KCdBiCl6 (potassium cadmium bismuth chloride) (P312, trigonal), F_i^× center, 27-site supercell, all Δμ = 0 relative to the elemental phases
functional: r²SCAN
formation energy: -0.9 eV

Sr2CaAs2O8 (R-3m)
functional: r²SCAN
mass density: 4.616 g/cm3
average distance from each atom to its closest neighbor: 1.854 Å
lattice constant a: 5.567 Å
c-axis length: 19.83 Å
average bond length from As to its 4 closest atoms: 1.696 Å

LaIr2B2N (I4/mmm, tetragonal), S_N center, 1/5 substitution
functional: HSE06
substitution energy E_sub: 0.5 eV

CrRh3 (Pm-3m), As substituting for Rh, 1 in 24
functional: GGA-PBEsol
lattice constant a: 3.745 Å
avg. dopant–NN distance (12 neighbors): 2.674 Å
change in average atomic volume: 0.485 %

HfTa4Si3 (hafnium tantalum silicide) (I4/mcm, tetragonal), (101)-oriented surface, d_slab = 9.0 Å
functional: GGA-PBEsol
surface energy: 2.2 J m⁻²

SrPdAs (strontium palladium arsenide) (P6_3/mmc, hexagonal), (11-20)-oriented surface, d_slab = 4.2 Å
functional: HISS
remark: doubtful
theoretical energy gap: 0.2 eV

CaIn6Ga (P4/mmm), neutral In vacancy (site 2 of 2), 32-atom cell, from the pure elements
functional: PET-OMat-S (machine-learned potential)
formation energy: 0.6 eV

CsSbF4 (100) (C2, monoclinic), d_slab = 3.8 Å
functional: r2SCAN+D3(BJ)-ATM
CBM depth below vacuum: 2.3 eV

six-layer hexagonal BaRuO3, Cu_Ru center (site 2 of 2), 1/6 substitution
functional: GGA-PBEsol
DOS within ~0.4 eV of EF: 0.552 states/eV per atom
near-EF spin polarization: 6.09 %
net μ_spin per cell: 1.289 Bohr magnetons
highest spin magnetic moment among all atomic sites: 1.119 Bohr magnetons

YHBrI (P-3m1), sheet, 1 layer
functional: LDA
CBM effective mass: 0.35 mₑ

WTiSiC3 (11-20) (P3m1, trigonal), d_slab = 6.3 Å
functional: r²SCAN
vacuum work function: 4.0 eV

Y2ScGe2 (P4/mbm), (100) surface, 10.9 Å film
functional: r²SCAN
DOS within ~0.2 eV of EF: 0.801 states/eV per atom

MgAg2SnTe4 (magnesium silver tin telluride) (I-4, tetragonal), Ga_Sn center, 1/5 substitution
functional: optB88-vdW
remark: doubtful: it includes the strain energy of another functional's geometry
substitution energy E_sub: -0.1 eV

ScCuSnSe2Te (Cmcm, orthorhombic), In_Sn center, 1/6 substitution
functional: HSE06
substitution energy E_sub: 0.0 eV

MgZn5Se4Te2 (10-10) (P31m, trigonal), d_slab = 12.4 Å
functional: PET-OMAD-S (machine-learned potential)
surface energy: 0.3 J m⁻²

ScFe5Ga7 (Cm), neutral Sc-on-Ga antisite (next to 5 Fe, 5 Ga and 2 Sc), 26-atom cell, from the pure elements
functional: r²SCAN
formation energy: 0.4 eV

CrCo3 (P63/mmc)
functional: LDA+SOC
total magnetic moment per atom: 0.0 μB per atom

Hf3Te2 (hafnium telluride) (I4/mmm, tetragonal), two-dimensional crystal, 2L
functional: rVV10
cleaving energy: 0.6 J m⁻²

intermetallic Mo7Ag (C2/m, monoclinic), Au_Ag center, 1/4 substitution
functional: GGA-PBEsol
substitution energy E_sub: -0.7 eV

SnPt2O6 (tin platinum oxide), V_Pt^× center in a sheet, periodic cell with 27 atoms
functional: GGA-PBEsol
net μ_spin per cell: 0.000 Bohr magnetons
highest spin magnetic moment among all atomic sites: 0.348 Bohr magnetons

intermetallic LaY4Ag (101) (P4/mmm, tetragonal), d_slab = 10.4 Å
functional: r²SCAN
vacuum work function: 3.0 eV

IrGe (iridium germanide) (Pnma, orthorhombic)
functional: r²SCAN
volume per atom: 16 Å³ per atom
experiment: volume = 15.37 Å³/atom (diffraction)

ZrW2O8 (zirconium tungsten oxide) (Pmn2_1, orthorhombic), F_O center (site 4 of 6), 1/32 substitution
functional: vdW-DF-cx
net μ_spin per cell: 1 Bohr magnetons
highest spin magnetic moment among all atomic sites: 0.497 Bohr magnetons

Al2BPAs2 (P3m1), (11-20) surface, 3.7 Å film
functional: vdW-DF
theoretical min. direct gap: 0.965 eV